Q: What does BLYP+U give for monoclinic BiMnS₂Cl in C2/m ((001) plane strained biaxially by +3%, remaining dimensions unchanged)?
A: The net magnetic moment μ is 1.00 μ_B/atom.

Task: estimate the PBE result for Co2PdPtCu4 in P4mm (at 10 GPa).
Answer: net magnetic moment μ 0.46 μ_B/atom

Q: What does PBEsol give for tetragonal bilayer strontium ruthenate (Sr₃Ru₂O₇) in I4/mmm (uniaxial strain ∥ [110]: -4.5%, transverse dimensions constant) (remark: doubtful)?
A: The net magnetic moment μ is 0.13 μ_B/atom.

Q: What does PBEsol give for antiperovskite NiFe₃N?
A: The net magnetic moment μ is 1.51 μ_B/atom.
In experiments on it, the saturation moment per atom is 1.43 μB (powder).